Computed values

Within r2SCAN, Ga2Ru3W (C2/m, No. 12) (without spin polarization) is found to have a ρ of 12.41 g/cm3, a cohesive energy per atom of 5.73 eV atom⁻¹ and a DOS at the Fermi level of 0.064 per eV per atom. Within r2SCAN, Ba3SiO3 (I-42m) is found to have a ρ of 5.32 g/cm3, an E_hull (compound itself excluded from the hull) of 20 meV/atom and a cohesive energy per atom of 5.27 eV atom⁻¹. Within r2SCAN, Fe2Ni3Pt3 (Pmmm, No. 47) is found to have a largest local moment of 3.41 Bohr magnetons, a μ_0M of 1.17 T, an unsigned degree of spin polarisation at E_F of 52 % and an energy change from FM to the most stable non-FM ordering of 65 meV per magnetic atom. Within r2SCAN, GaTi3 (Pm-3m, No. 221) is found to have a ρ of 5.51 g/cm3 and a DOS at the Fermi level of 0.879 per eV per atom. Within r2SCAN, UPtGa (P-62m) is found to have a ρ of 13.97 g/cm3, an E_hull (compound itself excluded from the hull) of -84 meV/atom, a cohesive energy per atom of 5.51 eV atom⁻¹ and a DOS at the Fermi level of 0.60 per eV per atom. BeLaN3Zr (Cmcm, No. 63) was studied in PBE, where its magnetization M equals 0.00 Bohr magnetons per atom. Within r2SCAN, cobalt(II) metavanadate (I4/mmm, No. 139) is found to have an atomic volume of 26.6 Å3/atom. In the lab, CoV2O6 (C2) shows a volume of 11.12 Å³/atom (diffraction). AsKMg (P4/nmm, No. 129) was studied in DD-r²SCANH with spin-orbit coupling, where its lowest direct band-to-band transition energy minus band gap in DD-r2SCANH equals 0.03 eV. CoMg5O6 (C2/m, No. 12) was studied in r²SCAN+U, where its atomic volume equals 9.4 Å3/atom. Within r2SCAN, Fe5Si4Ti (I4/mmm, No. 139) is found to have a ρ of 6.90 g/cm3, an E_hull (compound itself excluded from the hull) of 3 meV/atom, a cohesive energy per atom of 5.05 eV atom⁻¹ and a DOS at the Fermi level of 0.097 per eV per atom. Within r2SCAN, CuNi2Sb (Fm-3m, No. 225) is found to have a ΔE_f of -0.06 eV atom⁻¹. Within r²SCAN with spin-orbit coupling, F6KTl3 (Fm-3m, No. 225) is found to have a r2SCAN spin splitting at the valence band maximum of 0.000 meV, a Rashba spin-orbit coupling strength at the top of the valence band in r2SCAN of 0.00 eV Å, a CBM spin splitting (r2SCAN) of 0.000 meV, a r2SCAN Rashba coefficient α_R at the CBM of 0.00 eV Å and a valley splitting Δ_v of the valence band edge at the r²SCAN level of 0.000 meV. Within r²SCAN+rVV10, VF2 (P312) is found to have a ρ of 3.99 g/cm3, an E_hull (compound itself excluded from the hull) of 85 meV/atom and a cohesive energy per atom of 5.21 eV atom⁻¹. Experimentally, VF2 (P42/mnm) has a density of 3.96 g/cm³ (293 K). Within r2SCAN, trigonal trimagnesium diarsenide is found to have an atomic volume of 21.1 Å3/atom. Measurements on Mg3As2 (Pn-3m) find a volume of 22.70 Å³/atom (diffraction). Ir3Sb4U3 (I-43d, No. 220) was studied in PBE, where its magnetization M equals 0.13 Bohr magnetons per atom. Within PBE, S8Sc3Tm3 (R-3m, No. 166) (remark: 4f moments left out) is found to have a magnetization M of 0.00 Bohr magnetons per atom.